First-principles data

SCAN run on Al₆SbAs₅ (10-10) (P31m), 6.1 Å thick film finished: electron affinity = 4.52 eV
LDA run on Cr₂MoNbN₂ (110) (P4mm), 8.5 Å thick film (remark: doubtful) finished: work function = 4.12 eV
PBE run on Zn₂MgO₃ (11-20) (P3m1), 4.9 Å thick film finished: mean distance to the nearest neighbour = 1.905 Å, distance between the film's outermost nuclei = 3.302 Å, shortest distance between two atoms = 1.861 Å
PET-OMat-S (machine-learned potential) run on Ir₂FeMnLaAs₁₂ (P-1) finished: bulk modulus = 121 GPa
r2SCAN run on FeB-type hafnium monosilicide (100), 6.8 Å thick film finished: density of states within about 0.2 eV of the Fermi level = 0.401 states/eV per atom
MACE-MPA-0+D3(BJ) (machine-learned potential) run on SiGe (R-3m), gallium substituting for silicon, 1 of 14 replaced finished: substitution energy = 0.19 eV
HSE03 run on InB3P2Sb2 (R3m), (11-20) surface, 3.7 Å film finished: calculated band gap = 1.48 eV
PW91 run on SnRb₂BrCl₅ (I4mm) (remark: doubtful: it includes the strain energy of another functional's geometry) finished: energy of mixing from Rb2SnBr6 and Rb2SnCl6 in the Fm-3m structure = 2.510 meV/atom
TPSS run on alpha-quartz silica (remark: doubtful: it includes the strain energy of another functional's geometry) finished: formation energy = -2.88 eV/atom; vs experiment: formation enthalpy = -911 kJ/mol (α-quartz, 298 K)
GW (G0W0 from PBE) run on Al₂AsP (P-4m2) finished: calculated band gap = 1.83 eV
PBEsol run on rock salt lanthanum arsenide (001) (Fm-3m), 15.5 Å thick film (remark: doubtful) finished: density of states within about 0.2 eV of the Fermi level = 0.068 states/eV per atom
PBE run on gamma-TiCu (P4/nmm), (100) surface, 9.4 Å film finished: mean distance to the nearest neighbour = 2.581 Å, distance between the film's outermost nuclei = 7.742 Å, shortest distance between two atoms = 2.548 Å
LDA run on WS₂ (tungsten disulfide), neutral tungsten monovacancy in a sheet, in-plane strain εxx = εyy = +1.2%, 36 atoms per cell finished: electron affinity = 5.65 eV
r2SCAN run on Ti3ZrO8 (Pmm2) finished: calculated widest gap near the Fermi level = 3.196 eV, calculated gap between filled and empty levels = 3.196 eV
LDA run on MoSeTe, neutral Te vacancy in a sheet, 36-atom cell, from the pure elements (remark: doubtful: it includes the strain energy of another functional's geometry) finished: formation energy = 1.96 eV
MS2 run on wurtzite magnesium oxide (10-10) (P6₃mc), 14.3 Å thick film (remark: doubtful: it includes the strain energy of another functional's geometry) finished: surface energy = 1.46 J/m2; vs experiment: MgO (Fm-3m): surface energy = 1.2 J/m² (298 K)
vdW-DF-cx run on ZrHfN₂ (11-20) (P-6m2), 7.9 Å thick film finished: density of states within about 0.2 eV of the Fermi level = 0.526 states/eV per atom
r2SCAN run on MgSnN₂ (magnesium tin nitride) (R3m), (11-20) facet, 5.1 Å thick film finished: calculated smallest direct gap = 0.479 eV; vs experiment: bulk MgSnN2 (alloy, Fm-3m): band gap = 2.3 eV
PBE run on MgNa₂SiO₄ (Pc), neutral magnesium self-interstitial, 32-atom simulation cell finished: largest shift of a host atom = 1.605 Å
PBE+D3(BJ) run on VHfTe₄ (P2/m), 2D sheet, 1L finished: mean distance to the nearest neighbour = 2.768 Å, height between the outermost atoms = 3.639 Å, lattice constant a = 3.752 Å, lattice constant b = 6.445 Å
HSE06 run on InTe (indium monotelluride) (P6₃/mmc), 2D sheet, 1L finished: electron affinity = 3.60 eV
PBEsol run on GeSi₅N₈ (Pm), neutral nitrogen monovacancy (site 5 of 8), 28-atom simulation cell, with respect to the elemental phases (remark: doubtful) finished: formation energy = 5.46 eV
WC run on matlockite-type lanthanum oxychloride (100), 6.2 Å thick film finished: electron affinity = 1.45 eV
HSEsol run on InGaS2 (P-3m1), sheet, 2 layers finished: calculated band gap = 2.41 eV